First-principles data

## silver zinc tin sulfide (space group I-42m)
mBEEF results
average volume per atom: 23.4 Å3/atom

## ordered Ge0.7Si0.3 (space group R3m), (11-20) plane strained biaxially by +1.6%
HSE results
average volume per atom: 22.6 Å3/atom

## gallium vanadate (space group Cmcm)
TM results
average volume per atom: 11.5 Å3/atom

## Ba5SrS2Se4 (space group C2/m)
GGA-PBEsol results
average volume per atom: 33.1 Å3/atom

## L21 Co2MnGa
DFT-LDA results
average volume per atom: 10.8 Å3/atom

## CS2 (space group Cmce)
PET-OMAD-S+D3(BJ) (machine-learned potential) results
remark: doubtful: it relaxed to a cell whose proportions differ from the given one's by over 8%
average volume per atom: 22.6 Å3/atom

## Cu3BiSe4 (space group I-42m)
r²SCAN+rVV10 results
average volume per atom: 23.0 Å3/atom

## magnesium orthosilicate (space group P-3m1), (0001) plane strained biaxially by +0.5%
rigid-ion Morse (force field) results
average volume per atom: 10.9 Å3/atom
observed: unstrained Mg2SiO4 (Pnma): volume = 10.31 Å³/atom (77 K, diffraction)